Calculated properties

r2SCAN meta-GGA run on Na8Si7O18 [R-3m] finished: atomic volume = 11.1 Å^3/atom
r2SCAN meta-GGA run on Ba3ZnO4 [R-3c], (10-14) face finished: γ_surf = 0.66 J/m²
r2SCAN meta-GGA run on Mg9Sn5 [P63/m], (10-12) face finished: r2SCAN E_ads(CH4, molecular) = -0.09 eV
r2SCAN meta-GGA run on Ti4MoCo [P3m1] finished: compression modulus = 136 GPa
HSE06 hybrid DFT run on ErSeI [Pmmn] (remark: 4f levels left out) finished: calculated E_g = 3.06 eV
r2SCAN+rVV10 run on PtPb2 [I4/mcm], (211) face finished: γ_surf = 0.64 J/m²
HSEsol run on La4Ti3O12 [R-3] finished: calculated E_g = 4.60 eV; vs experiment: band gap 3.95 eV (powder, diffuse reflectance onset)
HSE06 hybrid DFT run on TlFeF6 [R-3] finished: magnetic moment per atom = 0.00 μB/atom
r2SCAN meta-GGA run on MgGaAl [Pnma] finished: magnetic moment per atom = 0.00 μB/atom
r2SCAN meta-GGA run on Lu3Pd [Pnma] finished: magnetic moment per atom = 0.14 μB/atom
r2SCAN meta-GGA run on Ho3Co4Ga4 [Immm], (100) face finished: work function φ = 3.47 eV
r2SCAN meta-GGA run on GeSeS [I212121] finished: formation energy per atom = -0.35 eV atom⁻¹
r2SCAN+rVV10 run on ZnNiSi2O6 [C2/c] (remark: the magnetic order is undecided) finished: magnetic moment per atom = 0.20 μB/atom
an estimate of Ce³⁺'s light (PBEsol ΔSCF and a learned potential's force constants, scaled to measurement) run on Lu2Si2O7 (lutetium pyrosilicate) [C2/m] finished: estimated Ce³⁺ 5d→4f emission energy = 3.41 eV
r2SCAN meta-GGA run on Ba3(PO4)2 [R-3m] finished: volumetric mass density = 5.22 g/cm3, E_coh per atom = 5.89 eV atom⁻¹; vs experiment: density 5.25 g/cm³
the study of a defect (r2SCAN, against HSE06's band edges) run on Ge3Si [P-4m2], Rh on Si's site finished: defect formation energy (DFE) with E_F at the center of the band gap, under defect-favoring growth conditions = 2.23 eV, defect formation energy at mid-gap on the lowest-energy site under the most favorable growth conditions = 2.23 eV
HSE06 hybrid DFT run on coesite (SiO2) [C2/c] finished: calculated E_g = 7.71 eV; vs experiment: SiO2 (amorphous): band gap 9.3 eV (photoconductivity)
DFT (PBEsol) run on LiIn [Fd-3m], (311) face finished: work function φ = 3.77 eV
r2SCAN+rVV10, against HSE06's band edges run on ordered GeTe0.25Se0.75 [Pmn21], Si-for-Se substitution (Si_{Se}) finished: acceptor ionization energy ΔE_A from the valence band edge = 0.18 eV, energy separation between the deepest defect level and the nearest band edge = 0.18 eV
r2SCAN+rVV10 run on K2Zn3SnP4 [Cm] finished: volumetric mass density = 3.81 g/cm3, decomposition energy (negative if stable) = 7 meV per atom, E_coh per atom = 2.90 eV atom⁻¹
the study of a defect (r2SCAN, against HSE06's band edges) run on Ca3Si2O7 (tricalcium disilicate) [P21/c], interstitial P (P_{i}) finished: defect formation energy (DFE) with E_F at the center of the band gap, under defect-favoring growth conditions = 3.29 eV, formation energy of the interstitial with the Fermi level at midgap, referenced to the pure element = 3.25 eV
r2SCANh run on ordered LaIn0.125Al0.875O3 [R-3], no spin finished: calculated E_g = 5.56 eV
r2SCAN meta-GGA run on Ac4Pt3Te [P63/mmc], (10-16) face finished: γ_surf = 0.81 J/m²
r2SCAN meta-GGA run on Hf3CuGa3 [Cmcm] finished: volumetric mass density = 11.04 g/cm3, decomposition energy (negative if stable) = 73 meV per atom, E_coh per atom = 4.97 eV atom⁻¹, density of states at the Fermi energy = 0.51 per eV per atom
HSE06 hybrid DFT run on Y3ZrO6 [R-3] finished: calculated minimum direct energy gap = 1.06 eV
r2SCAN meta-GGA run on Mn2NbS6 [C2/m] finished: formation energy per atom = -0.88 eV atom⁻¹
HSE06 hybrid DFT run on Nd2(C4H4O4)2(C2O4)·2H2O [P-1] (remark: 4f levels left out) finished: calculated minimum direct energy gap = 5.48 eV, bandgap calculated with spin–orbit coupling (SOC) = 5.48 eV
HSE06 hybrid DFT run on Ag3PSe4 [Pmn21] finished: p-type Fermi surface complexity factor calculated with the HSE06 hybrid functional = 3.2, HSE06 hole effective mass along the lightest direction = 0.61 m_0, m_h* in the heaviest direction (HSE06) = 5.26 m_0, min[E_VB1(k) − E_VB2(k)] for the top two valence bands near the VBM (HSE06) = 0.00 eV, assured HSE06 complexity factor for holes = 3.2, assured hole DOS mass m_dh calculated with the HSE06 hybrid functional = 2.53 m_0
r2SCAN+rVV10 run on 3R-copper aluminum oxide finished: formation energy per atom = -2.33 eV atom⁻¹
r2SCAN+rVV10 run on Co2NbGa [Fm-3m] finished: shear modulus of elasticity = 102 GPa, Young modulus = 264 GPa
r2SCANh run on ordered Mg0.5Hg0.4375Cd0.0625SiAs2 [I-4] finished: formation energy per atom = -0.26 eV atom⁻¹
r2SCAN, of the electrons alone, at long wavelengths run on anduoite (ruthenium diarsenide) finished: index of refraction = 4.425, birefringence = 0.742